Calculated properties

SiO₂ (No. 5) by GLLB-SC (remark: doubtful) => hole effective mass mh* harmonically averaged over directions 5.884 mₑ
PbZrO3 (I4/m) by DFT (PBEsol) => formation energy per atom -2.5 eV atom⁻¹
ordered Mg₀.₅Zn₀.₅O (No. 156), [0001] axis strained uniaxially by -1% by DFT (PBEsol) => volume 12 Å^3/atom
HfSTe, two-dimensional structure by DFT (PBE) => D(E) averaged from about 0.2 eV below to about 0.2 eV above EF 0.149 states/eV per atom, mean in-plane stiffness (2D Young's modulus) 59.28 N/m
Ag-Cd compound Ag₇Cd (No. 65), -1% isotropic strain within the (010) plane by DFT (PBEsol) (remark: doubtful) => strain energy Es 1.311 meV atom⁻¹
GdNi₈As₂P₃ (No. 59) by PBE+U => net spin moment 0.5 μB/atom
B1 TbAs, -0.75% isotropic strain within the (001) plane by SCAN => total density of states (TDOS) at EF 0.068 states/eV per atom, spin polarization near the Fermi level 74.24 %, largest atomic spin magnetic moment 5.884 Bohr magnetons; vs measured: unstrained TbAs (Fm-3m): ordered moment = 7.7 μB (for Tb, at a low temperature, by neutron diffraction)
ruthenium palladium nickel germanide (RuPd₂NiGe₂) (No. 115) by DFT (PBEsol) => computed bandgap energy 0.0 eV
ordered Mg₀.₅Zn₀.₅SnO₃ (No. 146) by DFT (PBE) => computed bandgap energy 1.9 eV
iridium silver antimonide (Ir₃Ag₃Sb₂) (No. 99) by DFT (PBE) (remark: doubtful: it includes the strain energy of another functional's geometry) => formation energy per atom 0.2 eV atom⁻¹
hafnium chromium nitride (HfCrN₂) (No. 156) by DFT (PBEsol) (remark: not the ground state) => net spin moment 0.5 μB/atom
4H-Ge by PET-MAD-S 1.6 (machine-learned potential) => lowest optical phonon frequency at Γ (imaginary shown as negative) 47.83 cm⁻¹
ordered Sr₀.₅Ca₀.₅CoO₂ (No. 139), +1.5% biaxial (110) strain at constant perpendicular cell length by DFT (PBE) => D(E) averaged from about 0.2 eV below to about 0.2 eV above EF 0.663 states/eV per atom, spin polarization near the Fermi level -77.41 %, largest atomic spin magnetic moment 1.822 Bohr magnetons, strain energy Es 3.895 meV atom⁻¹, mean in-plane stress (negative in compression) 3.298 GPa
Ru (Fm-3m) by PBE+SOC => D(E) averaged from about 0.2 eV below to about 0.2 eV above EF 1.056 states/eV per atom, avg. Fermi velocity vF 6.860 10⁵ m/s
lead cadmium telluride (Pb₅CdTe₆) (No. 12), [100] axis strained uniaxially by +1% by HSE06@PBE => computed direct gap Eg,dir 1.306 eV
Mg₂CuGeO₄ (No. 8), [001] axis strained uniaxially by -1.5% by DFT-LDA => D(E) averaged from about 0.2 eV below to about 0.2 eV above EF 0.308 states/eV per atom